NaCl-type sodium hydride(001), film thickness 12.0 Å; HSE06@PBE; calculated band gap 4.11 eV
Cu2AlBSe4 (I-4); PBEsol0; calculated band gap 3.23 eV
3R-molybdenum diselenide, isolated sheet, 2-layer stack; rev-vdW-DF2; calculated band gap 1.21 eV [experimental value: MoSe2 (R3m): optical gap 1.54 eV (nanostructure, 1 layer, photoluminescence)]
LaAlO3 (I4/mcm), (100) surface, 5.4 Å film; WC; calculated band gap 3.75 eV [experimental value: bulk LaAlO3 (R-3c): band gap 5.6 eV (single crystal, optical measurement)]
ZnGeAs2, (110) film, about 8 Å thick, with P for the outermost As; HSE06; calculated band gap 1.03 eV
orthorhombic NaTaO3 (Pnma), (001) surface, 8.2 Å film; PBEsol; calculated band gap 2.31 eV [experimental value: bulk NaTaO3 (orthorhombic perovskite, Pnma): band gap 4.0 eV]
Cu2InGaO4(10-10) (No. 164), film thickness 5.4 Å; rSCAN; calculated band gap 0.75 eV
boron nitride, thin film exposing the (10-10) face, ≈9 Å thick, B → In substitution at the outermost B sites; PBE0@PBE (remark: doubtful: the step to a band edge, which was taken from another method's bands, may not hold here); calculated band gap 0.85 eV
Ti4N4SO (No. 8); PBEsol; calculated band gap 1.80 eV
CrPS4 (C2/m), sheet, 2 layers; LDA; calculated band gap 0.50 eV [experimental value: bulk CrPS4 (C2/m): optical gap 1.4 eV (optical absorption edge)]
ZrSc5VTe2 (Amm2); LDA; calculated band gap 0.00 eV
Hf2NbZr3C3N3 (No. 157); RPBE; calculated band gap 0.00 eV
hafnium titanate(100) (No. 119), film thickness 7.8 Å; optB88-vdW; calculated band gap 2.96 eV [experimental value: HfTiO4 (orthorhombic, Pbcn): optical gap 3.42 eV (film, as deposited, indirect allowed transition, XPS Hf:Ti 0.48:0.52, optical absorption)]
KYF2I2 (No. 160), isolated sheet, 2-layer stack; HSE06; calculated band gap 0.00 eV
tellurium(0001) (No. 152), film thickness 8.0 Å; HSEsol; calculated band gap 0.00 eV [experimental value: bulk Te (P3121): band gap 0.33 eV (298 K)]
BST50 (No. 225); r2SCAN; calculated band gap 2.19 eV [experimental value: Ba0.5Sr0.5TiO3 (alloy, Pm-3m): optical gap 3.2 eV (film, spin-coated at 8000 rpm on Si(100), annealed 850 C, reflectance Tauc plot)]